Benchmark for Ba3IrC3N3 (P63/m)

Lattice constant c. Calculations give 5.793 Å with r2SCAN. Measurements give 5.788 Å (293 K, neutron powder diffraction).

Lattice constant a. Calculations give 9.264 Å with r2SCAN. Measurements give 9.228 Å (293 K, neutron powder diffraction).